First-principles data

r²SCAN gives Hf2IrAl3 (R-3m) a volume per atom of 17 Å³ per atom. In experiments on unstrained PbO2 (P42/mnm), the volume is 13.88 Å³/atom (diffraction). r²SCAN predicts that PbO₂ (I4/m) (-1.5% uniaxial strain along [110]) has a volume per atom of 18 Å³ per atom. r2SCAN+SOC gives Ag₂ZnSiS₂Te₂ (C2) a volume per atom of 25 Å³ per atom. GFN1-xTB (tight binding) gives Ge₅Si₃ (Pm) (+1.2% biaxial strain in the (001) plane) a volume per atom of 24 Å³ per atom. HSE predicts that Sc₂TiNbGe₂ (P4̄m2) has a volume per atom of 19 Å³ per atom. r²SCAN gives CoNi5 (Cmmm) a volume per atom of 11 Å³ per atom. r2SCAN+rVV10 predicts that CaNi3ZnAl (P2/m) has a volume per atom of 15 Å³ per atom. r²SCAN predicts that In2PtAg (P4/mmm) has a volume per atom of 19 Å³ per atom. r²SCAN gives ScGeNO2 (Imma) a volume per atom of 10 Å³ per atom. Experimentally, KLiSe (P4/nmm) has a volume of 24.62 Å³/atom (diffraction). optPBE-vdW gives KLiSe (Pnma) a volume per atom of 24 Å³ per atom. GGA-PBEsol gives MgCd₂HgTe₄ (P4̄2m) (at 2 GPa) a volume per atom of 33 Å³ per atom. GGA-PBEsol predicts that delafossite PdCoO₂ (R3̄m) has a volume per atom of 10 Å³ per atom. DFT-LDA gives Sr₂GeI₆ (R3̄m) a volume per atom of 39 Å³ per atom. SevenNet-0 (machine-learned potential) gives Cu₂PbTe₃ (Imm2) (remark: doubtful: it relaxed to a cell whose proportions differ from the given one's by over 8%) a volume per atom of 31 Å³ per atom. r²SCAN predicts that CdAlBiS (R3m) has a volume per atom of 29 Å³ per atom. mBEEF gives HfZrTaNbGe₂ (C2/c) a volume per atom of 18 Å³ per atom.